Calculated properties

BaMgF4 (Cmc2_1, #36) by PET-MAD-S 1.6 (machine-learned potential) => volume per atom 14 Å³ per atom [experimental value: volume 14.50 Å³/atom (200 K, diffraction)]
YInGe2O7 (C2, #5) by MS1 (remark: doubtful: the cell and its end members may not have kept one structure) => enthalpy of mixing ΔH_mix from the C2/m end members In2Ge2O7 and Y2Ge2O7 -3.089 meV per atom
ZrGeO4 (Cmmm) by PBEsol => E_form -2.5 eV per atom
antifluorite Mg2Si by HSE12 => computed Eg 0.7 eV [experimental value: band gap 0.8 eV (approximate value)]
BaPtSn2 (R-3m) by LDA => E_form -0.8 eV per atom
Ba2CaS3 (P-3m1, #164) by PBEsol => computed min. direct gap 2.254 eV
MgNi3Ag2 (P-3m1, #164) by HSE06 => lowest optical phonon frequency at Γ (imaginary shown as negative) 98.14 1/cm
In2Al3P5 (R-3m) by MACE-MPA-0 (machine-learned potential) (remark: without LO-TO splitting) => highest-frequency Γ mode without LO–TO splitting 269 1/cm
TaPd2 (Cmcm, #63), (001)-plane biaxial strain: +1.6%, cell clamped out of plane by WC => density of states within about 0.2 eV of the Fermi energy 0.631 states/eV per atom
Zr2W2C3 (Imm2, #44) by vdW-DF2 (remark: doubtful: it includes the strain energy of another functional's geometry) => E_form -0.3 eV per atom
ordered Cs1.5K0.5AgAs (Pm, #6) by HLE16 => average ε∞ 5.181, directionally averaged long-wavelength refractive index 2.276
ordered Sr0.5Ca0.5Rh2Sn2 (Cmmm, #65), +1.5% [001] uniaxial strain by HSE12s => density of states within about 0.2 eV of the Fermi energy 0.300 states/eV per atom, energy relative to the unstrained structure 2.056 meV per atom, stress along the uniaxial loading direction (positive for tension) 1.888 GPa